Simulation summary

CaMg2Bi2 [P-3m1], +1.5% uniaxial strain along [0001]; GGA-PBEsol (remark: without LO-TO splitting); top zone-centre optical mode 231 1/cm
YAlTaNbO8 [P2], +2% uniaxial strain along [010]; GGA-PBEsol; volume per atom 11 Å³ per atom
C3Ta2V [C2/c], +1.12% shear strain between [100] and [010]; GGA-PBEsol; density of states within about 0.4 eV of the Fermi energy 0.438 states/eV per atom; strain energy per atom 0.794 meV atom⁻¹; stress in shear 2.253 GPa
Al2PtRh [P4/mmm]; r²SCAN; volume per atom 14 Å³ per atom
SSeZn2 [R3m]; LDA; E_f -0.8 eV per atom
EuLu2Se4 [Pnma]; PBE+U; magnetic moment 1.0 μ_B/atom
Al3NV [Pm-3m], on the lattice of VFe3N; GGA-PBE; mean distance to the closest neighbouring atom 2.037 Å; average Al-site bond length (2 nearest neighbors) 1.881 Å
10H-zinc sulphide, -2% uniaxial strain along [1-100]; PET-MAD-S 1.6 (machine-learned potential); volume per atom 19 Å³ per atom; vs experimental value: unstrained ZnS (10-layer polytype, P63mc): volume 19.76 Å³/atom (diffraction)
O3SnZr [Pm-3m]; GGA-PBEsol; bulk modulus K 171 GPa
TaNb2C3 [C2/m], C2/m order with 39% unlike pairs; SevenNet-0 (machine-learned potential); energy per atom referenced to the C2/m-ordered phase with 44% unlike pairs 0.376 meV atom⁻¹
CoPd [P-3m1]; vdW-DF2; magnetic moment 1.0 μ_B/atom; vs experimental value: CoPd (Fm-3m): saturation moment per atom 1.16 μB (extrapolated to 0 K and infinite field, magnetic induction)
InSn2NbO6 [P4/mmm], on the lattice of InPb2NbO6; GGA-PBE; average electron effective mass 0.44 mₑ
CoNi3GeSi3 [Pm]; GGA-PBEsol; density of states within about 0.2 eV of the Fermi energy 0.288 states/eV per atom
NiPt2Si4Zr [Pm], +1.2% uniaxial strain along [001]; GGA-PBE; calculated electronic band gap 0.0 eV
Co3Cu [C2/m]; EAM (force field); volume per atom 11 Å³ per atom
GeO6Si2 [C222], +1% uniaxial strain along [010]; GGA-PBE; unit-cell parameter a 5.162 Å; b-axis length 9.195 Å; c-axis lattice parameter 5.668 Å; density ρ 2.775 g cm⁻³; mean distance to the closest neighbouring atom 1.638 Å; shortest Ge–X distance (X in the first shell) 1.745 Å